Within GGA-PBEsol, orthorhombic Al₃Ga₂Sb₅ (Imm2) ((100) plane strained biaxially by -0.75%) is found to have a V/N of 28.7 A^3/atom.
Within GGA-PBE, trigonal Al₅InN₆ (P31m) is found to have a V/N of 11.4 A^3/atom.
L10 PdCo was studied in AM05, where its V/N equals 12.6 A^3/atom.
Within RPBE, tetragonal NbTiSr₂O₆ (P4/mmm) ((001) plane strained biaxially by -1%) is found to have a V/N of 12.9 A^3/atom.
MnNiB2P2 (Pm) (-1.2% biaxial strain in the (010) plane) was studied in GGA-PBEsol, where its V/N equals 10.4 A^3/atom.
tetragonal SiAl₇ (P4/mmm) was studied in PET-OMAD-S (machine-learned potential), where its V/N equals 15.8 A^3/atom.
TaNbP2 (Imm2) was studied in PET-MAD-S 1.6 (machine-learned potential), where its V/N equals 15.8 A^3/atom.
Within PET-OMat-S (machine-learned potential), orthorhombic Ni₄CoSi₁₀ (Immm) ((010) plane strained biaxially by +1%) is found to have a V/N of 13.2 A^3/atom.
monoclinic NiFe₃B₄ (Pm) ((010) plane strained biaxially by +1.6%) was studied in PET-OMat-S (machine-learned potential), where its V/N equals 8.1 A^3/atom.
Within GGA-PBE, tetragonal Al₃NiW (I4mm) (under an applied pressure of 7.5 GPa) is found to have a V/N of 13.6 A^3/atom.
rhombohedral GeBi₂Te₄ (R3̄m) ((0001) plane strained biaxially by -3%) was studied in optB88-vdW, where its V/N equals 33.0 A^3/atom. Experiment gives unstrained GeBi2Te4 (R-3m) a volume of 29.61 Å³/atom (diffraction).
Within GGA-PBEsol, PbSrRu2O6 (Fm-3m) (at 3 GPa) is found to have a V/N of 11.9 A^3/atom.
tetragonal AlGaN₂ (P4/mmm) ((001) plane strained biaxially by -1.6%) was studied in SevenNet-0 (machine-learned potential), where its V/N equals 8.9 A^3/atom.
Within GGA-PBEsol, monoclinic Cr₂Hg₄As₃I₃ (Pm) (collinear AFM, moments changing sign from one (010) plane to the next) is found to have a V/N of 29.1 A^3/atom.
Within PW91, hexagonal Nb₂Al (P6₃/mmc) is found to have a V/N of 17.3 A^3/atom.
Within rigid-ion Morse (force field), trigonal Zn₅MgO₆ (P3m1) ((101̄0) plane strained biaxially by +1.6%) is found to have a V/N of 11.8 A^3/atom.
Within PET-MAD-S 1.6 (machine-learned potential), orthorhombic TiSrO₃ (Amm2) is found to have a V/N of 11.9 A^3/atom. In the lab, TiSrO3 (Pm-3m) shows a volume of 11.85 Å³/atom (diffraction).
triclinic CrSr₂N₃ (P1̄) (under an applied pressure of 3 GPa) was studied in r²SCAN, where its V/N equals 15.2 A^3/atom. In the lab, CrSr2N3 (P-1) at ambient pressure shows a volume of 15.60 Å³/atom (173 K, diffraction).
rhombohedral YKS₂ (R3̄m) was studied in PET-OMat-S (machine-learned potential), where its V/N equals 26.2 A^3/atom. As measured, it has a volume of 25.54 Å³/atom (293 K, diffraction).
monoclinic Mo₃NbN₄ (C2/m) ((010) plane strained biaxially by -0.5%) was studied in PET-MAD-S 1.6 (machine-learned potential), where its V/N equals 10.2 A^3/atom.
Within r²SCAN, hexagonal Zn₂SbI (P6̄m2) (under an applied pressure of 0.5 GPa) is found to have a V/N of 25.4 A^3/atom.
Mg2ZnO3 (P-3m1) (-1% uniaxial strain along [0001]) was studied in PET-OMAD-S (machine-learned potential), where its V/N equals 9.4 A^3/atom.
Within GGA-PBE, paraelectric LiNbO3 (R-3c) (+0.5% biaxial strain in the (11-20) plane) is found to have a V/N of 10.9 A^3/atom. When unstrained LiNbO3 (R-3c) is measured, the volume is 10.29 Å³/atom (diffraction).
Within MEAM (force field), rhombohedral PdFe (R3̄m) ((0001) plane strained biaxially by -2%) is found to have a V/N of 13.4 A^3/atom.
K2TaNbO6 (Fm-3m) (-0.8% biaxial strain in the (001) plane) was studied in PET-OMat-S (machine-learned potential), where its V/N equals 13.0 A^3/atom.
Within GGA-PBEsol, orthorhombic BiSr (Cmcm) (under an applied pressure of 3 GPa) is found to have a V/N of 33.0 A^3/atom.
rhombohedral GaInO₃ (R3̄) was studied in GGA-PBEsol, where its V/N equals 11.1 A^3/atom. As measured, GaInO3 (P63/mmc) has a volume of 11.42 Å³/atom (diffraction).
Within optB88-vdW, trigonal Nb₂SSe₃ (P3m1) is found to have a V/N of 22.0 A^3/atom.
Within MACE-MPA-0 (machine-learned potential), hexagonal AlGaSc₂O₆ (P6̄m2) ((101̄0) plane strained biaxially by +0.75%) is found to have a V/N of 11.1 A^3/atom.
monoclinic Ga₃InO₆ (Cm) ((001) plane strained biaxially by +3%) was studied in GGA-PBE, where its V/N equals 12.4 A^3/atom.
tetragonal Pb₅STe₄ (I4/mmm) (under an applied pressure of 1 GPa) was studied in GFN1-xTB (tight binding), where its V/N equals 28.4 A^3/atom.
hexagonal Ti₅HfN₆ (P6̄m2) was studied in GGA-PBEsol, where its V/N equals 9.7 A^3/atom.